Q: What does PET-OMat-S (machine-learned potential) give for theta-tantalum mononitride (space group P-6m2) (+3.6% uniaxial deformation along [0001])?
A: The strain energy is 26.47 meV atom⁻¹ and the applied uniaxial stress (σ > 0 for tension) is 20.20 GPa.

Task: estimate the DFT-PBEsol result for SnNiCuAg (space group Pmm2).
Answer: lattice parameter a 4.389 angstrom, cell parameter along the b axis 5.397 angstrom, c lattice constant 4.988 angstrom, density ρ 9.805 g/cc and average nearest-neighbor distance 2.640 angstrom

Q: What does DFT-PBEsol give for AgPtFe6 (space group P4/mmm)?
A: The near-Fermi-level density of states (DOS, window half-width ≈ 0.2 eV) is 1.044 states/eV per atom, the degree of spin polarisation around E_F is -59.73 % and the highest spin moment of any atom is 2.657 μ_B.

Q: What does DFT (LDA) give for GaAlCO (space group P3m1) (+2.4% uniaxial strain along [0001])?
A: The near-Fermi-level density of states (DOS, window half-width ≈ 0.2 eV) is 0.089 states/eV per atom.

Task: estimate the DFT (LDA) result for an atomically thin sheet of SnTaS2Se2.
Answer: E_form -0.61 eV atom⁻¹

Q: What does PET-OMat-S (machine-learned potential) give for CdCoSb2S2 (space group Pm) (remark: without LO-TO splitting)?
A: The top zone-centre optical mode is 280 cm-1.

Q: What does LAK give for ZnAl2CSi (space group P3m1) (at 3 GPa)?
A: The near-Fermi-level density of states (DOS, window half-width ≈ 0.2 eV) is 0.093 states/eV per atom.

Q: What does DFT-PBE give for HfSi2C2Sn (space group Imm2)?
A: The E_form is 0.05 eV atom⁻¹.

Q: What does DFT-PBE give for ordered Sc0.5Al0.5N (space group Pna2_1)?
A: The ΔE (vs. R-3m phase) is -15.96 meV atom⁻¹.

Task: estimate the PBEsol+D3 result for BiAsSe2Te (space group R3m).
Answer: average volume per atom 25.6 Å3/atom

Q: What does GLLB-SC give for ordered Ge0.125Si0.875C (space group P3m1) (sheared by +1.5% between the [1-100] and [0001] axes)?
A: The theoretical bandgap is 3.24 eV.

Q: What does DFT-r2SCAN give for WTa4N5 (space group P-6m2) (-1% uniaxial deformation along [0001])?
A: The near-Fermi-level density of states (DOS, window half-width ≈ 0.2 eV) is 0.210 states/eV per atom, the strain energy is 2.362 meV atom⁻¹ and the applied uniaxial stress (σ > 0 for tension) is -7.180 GPa.

Task: estimate the DFT-PBEsol result for CdHgSTe (space group P3m1).
Answer: average volume per atom 29.4 Å3/atom

Task: estimate the DFT-PBE result for InGe (space group I-4m2) (remark: doubtful: it includes the strain energy of another functional's geometry).
Answer: E_form 0.22 eV atom⁻¹

In the lab, InSbSe3 (Pnma) shows a band gap of 0.92 eV (optical measurement).
Task: estimate the TPSS result for InSbSe3 (space group R3m).
Answer: theoretical smallest direct gap 0.531 eV

Task: estimate the PBE+U result for Ni3MnMg4O8 (space group R-3m).
Answer: highest spin moment of any atom 4.580 μ_B

Task: estimate the DFT-r2SCAN result for WZrGe2Si2 (space group C2) (constrained to the TiWGe2Si2 lattice).
Answer: average nearest-neighbor distance 2.529 angstrom and average distance from the Zr site to its 14 nearest neighbors 2.878 angstrom

Q: What does HSE06@PBE give for TeI2 (tellurium diiodide) (space group P4_2/mnm)?
A: The theoretical smallest direct gap is 1.367 eV.

Q: What does DFT-PBEsol give for NiCoSi4 (space group R-3m)?
A: The density ρ is 5.035 g/cc, the average nearest-neighbor distance is 2.290 angstrom, the lattice parameter a is 3.768 angstrom, the c lattice constant is 18.50 angstrom and the average distance from the Co site to its 8 nearest neighbors is 2.292 angstrom.

Task: estimate the PBE+D3(BJ) result for BiSbSeTe2 (space group P2_1/m).
Answer: shortest Sb nearest-neighbour distance 2.719 angstrom and longest Sb bond length in the first coordination shell 3.236 angstrom

In the lab, CdTe (P63mc) shows a band gap of 1.47 eV (film, UV-Vis absorption).
Task: estimate the GLLB-SC result for wurtzite cadmium telluride.
Answer: theoretical smallest direct gap 1.270 eV

Q: What does optB86b-vdW give for PbSnGe2 (space group P-4m2) (under biaxial strain of -0.5% in the (110) plane)?
A: The strain energy is 0.275 meV atom⁻¹ and the mean in-plane normal stress in the tension-positive convention is -0.291 GPa.

Experimentally, RuAl (Pm-3m) has a shear modulus of 106 GPa (polycrystal, experimental column of Table 8) and a Young's modulus of 267 GPa.
Task: estimate the DFT (LDA) result for B2 RuAl (space group Pm-3m).
Answer: near-Fermi-level density of states (DOS, window half-width ≈ 0.2 eV) 0.752 states/eV per atom, VRH shear modulus G 119.9 GPa, VRH-averaged elastic modulus E 306.9 GPa, elastic stiffness c11 359.4 GPa, elastic stiffness c12 168.5 GPa and elastic stiffness c44 139.7 GPa

Q: What does DFT-PBEsol give for CoFe4Mn3 (space group C2/m)?
A: The shortest Fe nearest-neighbour distance is 2.406 angstrom and the longest Fe bond length in the first coordination shell is 2.425 angstrom.